Calculated properties

DFT-HSE06 predicts that Co₂AlSi₂ (P3̄m1, no. 164) (ε_biax = +2% in the (0001) plane) has a V/N of 12.2 A^3/atom.

rigid-ion Morse (force field) predicts that Ni2GeO4 (Fd-3m) (+1% biaxial strain in the (001) plane) has a V/N of 10.2 A^3/atom.

DFT-HSE06 gives CaNi₄SiP₂ (P4/mmm, no. 123) a V/N of 13.3 A^3/atom.

DFT-r2SCAN gives AgPS (Pnma, no. 62) (ε_biax = -1.2% in the (001) plane) a V/N of 20.6 A^3/atom.

MACE-MPA-0 (machine-learned potential) gives CsAuHgTe₂ (Cmme, no. 67) a V/N of 39.7 A^3/atom.

DFT-r2SCAN gives KBe₂BO₃F₂ (R32, no. 155) (ε_biax = -1.5% in the (101̄0) plane) a V/N of 11.4 A^3/atom. Experimentally, unstrained KBe2BO3F2 (R32) has a volume of 11.78 Å³/atom (diffraction).

WC gives Ga₂AlSb₃ (I4̄m2, no. 119) a V/N of 28.8 A^3/atom.

SevenNet-l3i5 (machine-learned potential) gives TaCo₅ (Cmmm, no. 65) a V/N of 11.7 A^3/atom.

PET-OMat-S (machine-learned potential) gives Li₂ScGaTe₄ (I4̄, no. 82) a V/N of 32.7 A^3/atom.

DFT-r2SCAN gives TaPt (Cmcm, no. 63) (ε_biax = -3% in the (010) plane) a V/N of 16.1 A^3/atom.

DFT (LDA) predicts that cubic BaF₂ (Fm3̄m, no. 225) (starting from the CaF2 prototype) has a V/N of 18.5 A^3/atom. In the lab, it shows a volume of 19.86 Å³/atom (diffraction).

mBEEF predicts that ordered LiTlS₀.₅Te₁.₅ (C2, no. 5) has a V/N of 31.2 A^3/atom.

optB88-vdW gives InPtPd₂ (P4/mmm, no. 123) a V/N of 16.6 A^3/atom.

DFT-PBEsol predicts that Ir₂Cu₅ (C2/m, no. 12) has a V/N of 12.3 A^3/atom.

PET-OMAD-S+D3(BJ) (machine-learned potential) gives HfSn₂S₆ (R3̄, no. 148) (at 1 GPa) a V/N of 20.5 A^3/atom.

DFT-r2SCAN predicts that cubic perovskite PbMoO₃ (Pm3̄m, no. 221) has a V/N of 12.7 A^3/atom.

vdW-DF2 gives ordered Cs₁.₅Rb₀.₅CuP (Pm, no. 6) a V/N of 35.0 A^3/atom.

SCAN+rVV10 predicts that yavapaiite-type SrGeP₂O₈ (C2/m, no. 12) has a V/N of 12.0 A^3/atom. As measured, SrGeP2O8 (C2/c) has a volume of 12.17 Å³/atom (293 K, diffraction).

non-SCC DFTB (tight binding) predicts that orthorhombic tridymite (SiO2) (C2221) (+1.6% uniaxial strain along [100]) has a V/N of 14.2 A^3/atom. In the lab, unstrained SiO2 (C2221) shows a volume of 15.08 Å³/atom (diffraction).

DFT-PBEsol predicts that PtAlSn (F4̄3m, no. 216) has a V/N of 19.4 A^3/atom.

vdW-DF-cx gives TiPd₂Zn (P4/mmm, no. 123) a V/N of 14.7 A^3/atom.

DFT (LDA) gives 2H-WS₂ (+0.75% [112̄0] uniaxial strain) a V/N of 17.2 A^3/atom. In the lab, unstrained WS2 (P63/mmc) shows a volume of 17.68 Å³/atom (diffraction).

mBEEF gives BaBe2N2 (I4/mcm) a V/N of 13.4 A^3/atom.

N12 predicts that PbHgSnS3 (P3m1) has a V/N of 23.5 A^3/atom.